Simulation summary

formula; space group; system; theory; remark; result; measured
AgAlSSe; Cc; -; GGA-PBEsol; -; mean electron mass 0.16 electron masses; -
SnGe3S4; Pm; -; rSCAN; doubtful: it includes the strain energy of another functional's geometry; energy of formation -0.3 eV per atom; -
4H-ZnS; -; -; SevenNet-0 (machine-learned potential); -; volume 20 Å³ per atom; volume = 19.81 Å³/atom (4-layer polytype, diffraction)
NiTiF6; Fm-3m; at the lattice parameters of NiZrF6; PBE+U; -; net moment 0.2 μB per atom; -
AuB3Sb3; Pm; -; PET-MAD-S 1.6 (machine-learned potential); -; volume 22 Å³ per atom; -
alpha-Ge3N4; -; +3% (0001) biaxial strain; DFT-LDA; -; mean in-plane stress, positive in tension 10.57 GPa; -
SrInVO4; I4mm; at 2.5 GPa; r²SCAN; doubtful: the cells may be in different spin or electronic states, so their differences needn't come from the stated change; "lattice constant a 3.782 Å; lattice constant c 12.58 Å; density 5.859 g/cm³; mean distance to the nearest neighbour 2.064 Å; shortest distance from In to its first shell of neighbours 2.433 Å; longest distance from In to its first shell of neighbours 2.713 Å"; -
TiCoGe; P-62m; +0.8% biaxial strain in the (0001) plane; GGA-PBEsol; -; "density of states within about 0.2 eV of the Fermi level 0.825 states/eV per atom; spin polarisation near the Fermi level 11.16 %; largest spin moment on one atom 0.259 μB; energy relative to the unstrained cell 1.068 meV/atom; mean in-plane stress, positive in tension 1.642 GPa"; -
La2NiSiS6; P4/mmm; external pressure of 15 GPa; GGA-PBEsol; -; density of states within about 0.2 eV of the Fermi level 0.281 states/eV per atom; -
orthorhombic ZnSiN2; -; -; r²SCAN; -; computed band gap 3.7 eV; -
MoSTe; R3m; -; HSE06@PBE; -; computed smallest direct gap 2.038 eV; -
MoSeO4; P2/m; external pressure of 5 GPa; DFT-LDA; -; volume 11 Å³ per atom; -
ZrSiO4; P63mc; +2% biaxial strain in the (0001) plane; GGA-PBEsol; -; strain normal to the (0001) plane -2.557 %; -
ordered W0.5Mo0.5Te2; -; nanosheet, uniaxial strain of -1.5% in the sheet plane, transverse to the shortest primitive vector; HSE06@PBE; -; computed smallest direct gap 1.710 eV; -
NbMoO5; Amm2; ε_[001] = -1%, uniaxial; SevenNet-0 (machine-learned potential); -; volume 14 Å³ per atom; -
LaScAl2O6; Imm2; +1.5% biaxial strain in the (010) plane; GGA-PBEsol; -; "energy relative to the unstrained cell 5.092 meV/atom; mean in-plane stress, positive in tension 5.507 GPa"; -
K2AgGaF6; Fm-3m; -; GGA-PBEsol; -; "longitudinal speed of sound in a polycrystal 4.285 km/s; transverse speed of sound in a polycrystal 1.783 km/s; elastic Debye temperature 241.3 K"; -
In2NP; P-6m2; -; rVV10; -; volume 25 Å³ per atom; -
WMoS3Se; P3m1; +1% (0001) biaxial strain; PBE+D3(BJ); -; static permittivity 13; -
Ba2InNbO6; P4/mmm; -; GGA-PBEsol; without LO-TO splitting; top optical phonon 736 cm⁻¹; -
ordered Ga0.75In0.25Bi; Cm; -; MACE-MPA-0 (machine-learned potential); -; bulk modulus 38 GPa; -
BaSrMn2O6; P-6m2; opposite spins on successive (0001) layers; SCAN; -; net moment 0.0 μB per atom; -
In4AlP2Sb3; R3m; +2.25% (0001) biaxial strain; GGA-PBEsol; -; "energy relative to the unstrained cell 9.037 meV/atom; mean in-plane stress, positive in tension 2.114 GPa"; -
beta-tin Si; I41/amd; +2.4% uniaxial strain along [110]; GGA-PBEsol; -; "lattice constant a 4.818 Å; lattice constant c 2.612 Å; density 3.077 g/cm³; mean distance to the nearest neighbour 2.496 Å; shortest distance from Si to its first shell of neighbours 2.496 Å; longest distance from Si to its first shell of neighbours 2.612 Å"; unstrained Si (Fd-3m): density = 2.3 g/cm³ (bulk)